Calculated properties

Formula & Space group & Case & Method & Remark & Result & experiment \\
\hline
tetragonal GaAlCu2S4 & #82 & biaxially strained by -2% in the (001) plane & LDA & - & effective mass of electrons 0.16 mₑ & - \\
beta-SnF2 & - & - & SevenNet-l3i5 (machine-learned potential) & - & volume per atom 19.1 Å³/atom & volume = 18.11 Å³/atom (diffraction) \\
IrNi7Si8 & Cm & +2% biaxial strain in the (001) plane & PBEsol & - & computed electronic band gap 0.00 eV & - \\
trigonal ZnCdMgO3 & #156 & under uniaxial strain of +1.5% in the [0001] direction & HSE06@PBE & - & computed electronic band gap 1.92 eV & - \\
monoclinic GaLiCs2H4F2 & #12 & +2% strain along the [001] axis, no transverse cell relaxation & PET-MAD-S 1.6 (machine-learned potential) & - & strain energy 0.995 meV/atom; σ_uniaxial (tensile > 0) 0.931 GPa & - \\
monoclinic Fe3Mn & #10 & [001]–[010] shear strain: +1.12% & PBEsol & - & average nearest-neighbor distance 2.389 Å; minimum first-shell coordination distance d_min of Mn 2.389 Å; distance from Mn to its farthest first-shell neighbor 2.422 Å & - \\
LaScSi2O7 & C2 & at 8 GPa & PBE0 & - & computed electronic band gap 7.56 eV & - \\
tetragonal Al6WNb & #123 & - & PBEsol & - & heat of formation -0.27 eV per atom & - \\
trigonal GaSc2N3 & #164 & under biaxial strain of +1% in the (0001) plane, other dimensions fixed & GW (G0W0 from PBE) & - & computed electronic band gap 1.74 eV & - \\
K2VCS & P-6m2 & - & PBE & - & volume per atom 23.1 Å³/atom & - \\
rhombohedral Al3Ga2Sb4As & #160 & - & MACE-MPA-0 (machine-learned potential) & - & bulk modulus B 52 GPa & - \\
Ti2SSe3 & - & two-dimensional crystal, in-plane uniaxial ε = -1.5%, ⊥ shortest lattice translation & r2SCAN & doubtful & electronic DOS in a window of about ±0.2 eV centered on the Fermi energy 0.216 states/eV per atom & - \\